{"formula": "intermetallic Mo2Ir3Co3", "sg": "Pm, monoclinic", "xc": "AM05", "remark": "doubtful: it includes the strain energy of another functional's geometry", "energy of formation [eV/atom]": -0.22}
{"formula": "FITeZr", "sg": "P1, triclinic", "xc": "rVV10", "energy of formation [eV/atom]": -1.80}
{"formula": "intermetallic CdLi5", "sg": "P-62m, hexagonal", "xc": "PBEsol", "energy of formation [eV/atom]": -0.12}
{"formula": "Se6Te4W5", "sg": "P-3m1, trigonal", "xc": "r2SCAN", "remark": "doubtful: it includes the strain energy of another functional's geometry", "energy of formation [eV/atom]": -0.13}
{"formula": "CaSnCl4", "sg": "C2/m", "xc": "HSE06", "remark": "doubtful: it includes the strain energy of another functional's geometry", "energy of formation [eV/atom]": -1.73}
{"formula": "In2GaBAs4", "sg": "I-42m", "xc": "PET-OMAD-S (machine-learned potential)", "energy of formation [eV/atom]": -0.06}
{"formula": "O6Si2SnZn", "sg": "R3, rhombohedral", "xc": "rev-vdW-DF2", "energy of formation [eV/atom]": -2.25}
{"formula": "intermetallic NbAu3Zn2", "sg": "P4/mmm, tetragonal", "xc": "LAK", "remark": "doubtful: it includes the strain energy of another functional's geometry", "energy of formation [eV/atom]": -0.12}
{"formula": "intermetallic Ti3Cu4", "sg": "I4/mmm, tetragonal", "xc": "AM05", "energy of formation [eV/atom]": -0.13, "expt.": "formation enthalpy -68 kJ/mol (calorimetry)"}
{"formula": "Ru3Si", "sg": "Fm-3m", "xc": "PBEsol", "energy of formation [eV/atom]": 0.03}
{"formula": "intermetallic Cu4Fe3Ni", "sg": "P-4m2, tetragonal", "xc": "SevenNet-l3i5 (machine-learned potential)", "energy of formation [eV/atom]": 0.09}
{"formula": "Pt5Ni4Co", "sg": "P4/mmm", "xc": "BEEF-vdW", "remark": "doubtful: it includes the strain energy of another functional's geometry", "energy of formation [eV/atom]": -0.06}